DFT (LDA) run on InGa3N4 (space group P-43m) (remark: without LO-TO splitting) finished: highest zone-center phonon frequency = 668 cm-1
PET-OMAD-S (machine-learned potential) run on BiGa5Sb4 (space group I-4m2, no. 119), on the lattice of In5Sb4Bi (remark: without LO-TO splitting) finished: highest zone-center phonon frequency = 174 cm-1
DFT (PBE) run on O3Y2 (space group Pbcn, no. 60) (remark: without LO-TO splitting) finished: highest zone-center phonon frequency = 551 cm-1; vs experiment: O3Y2 (Ia-3): highest zone-centre phonon = 592 cm⁻¹ (powder, Raman)
DFT (PBEsol) run on NbP (space group P-6m2, no. 187), +1.5% biaxial strain in the (0001) plane, other dimensions held (remark: without LO-TO splitting) finished: highest zone-center phonon frequency = 358 cm-1; vs experiment: unstrained NbP (I41md): highest zone-centre phonon = 391 cm⁻¹ (single crystal, Raman at room temperature)
DFT (PBE) run on magnesite (CMgO3) (remark: without LO-TO splitting) finished: highest zone-center phonon frequency = 1415 cm-1; vs experiment: highest zone-centre phonon = 1446 cm⁻¹ (single crystal, Raman)
PET-MAD-S 1.6 (machine-learned potential) run on SnSi3 (space group Fmm2), +1.8% shear strain between [100] and [001] (remark: without LO-TO splitting) finished: highest zone-center phonon frequency = 463 cm-1
vdW-DF-C09 run on NiTi2 (space group Fm-3m, no. 225) (remark: without LO-TO splitting) finished: highest zone-center phonon frequency = 261 cm-1
SevenNet-l3i5+D3(BJ) (machine-learned potential) run on LaNaO6Zr2 (space group I-42m, no. 121) (remark: without LO-TO splitting) finished: highest zone-center phonon frequency = 804 cm-1
PBE+D3(BJ) run on Se (space group P3_121, no. 152), +1.2% biaxial strain in the (0001) plane (remark: without LO-TO splitting) finished: highest zone-center phonon frequency = 205 cm-1; vs experiment: unstrained Se (trigonal, P3121): highest zone-centre phonon = 237 cm⁻¹ (A1 Raman)
GFN1-xTB (tight binding) run on AsGa2P (space group P3m1, no. 156) (remark: without LO-TO splitting) finished: highest zone-center phonon frequency = 301 cm-1
PET-OMat-S (machine-learned potential) run on CHfN3Nb3 (space group Amm2, no. 38) (remark: without LO-TO splitting) finished: highest zone-center phonon frequency = 701 cm-1
PET-MAD-S 1.6 (machine-learned potential) run on AlN3Zr4 (space group P6_3/mmc, no. 194) (remark: without LO-TO splitting) finished: highest zone-center phonon frequency = 508 cm-1